Simulation summary

formula & space group & system & theory & result & measured \\
\hline
tetragonal Ti5RuAl10 & P4mm & - & TPSS & electronic DOS in a window of about ±0.4 eV centered on the Fermi energy 0.532 states/eV per atom & - \\
monoclinic ZrTiSiGe & Pm & - & PBEsol & minimum first-shell distance around Zr 2.654 Å; maximum first-shell bond length around zirconium 2.908 Å & - \\
orthorhombic Hf2TiRuN4 & Pmmm & 6 GPa & PET-OMat-S (machine-learned potential) & cell volume per atom 10.6 Å³ per atom & - \\
tetragonal LiInO2 & - & -3.6% biaxial strain parallel to (001) & PBEsol & lattice parameter along the a axis 4.183 Å; c 10.03 Å; theoretical density 5.819 g/cc; mean NN distance 2.110 Å; minimum first-shell distance around O 2.110 Å; maximum first-shell bond length around oxygen 2.231 Å & unstrained LiInO2 (tetragonal, α-LiFeO2 type, I41/amd): a = 4.316, c = 9.347 Å (X-ray diffraction) \\
monoclinic Y2Sc3N5 & C2/m & - & PBEsol & lattice parameter along the a axis 10.33 Å; lattice constant b 4.655 Å; c 7.316 Å; theoretical density 5.093 g/cc; mean NN distance 2.255 Å; lattice angle β of the conventional cell 134.8 degrees & - \\
monoclinic WTi3Si4 & Pm & 7.5 GPa & PBE & cell volume per atom 14.1 Å³ per atom & - \\
LuNbO4 & P21 & - & PBEsol & electron effective mass m* 1.76 mₑ & - \\
hexagonal BAs & P63/mmc & +0.5% biaxial strain parallel to (0001) & LDA & cell volume per atom 17.7 Å³ per atom & unstrained BAs (F-43m): volume = 13.63 Å³/atom (diffraction) \\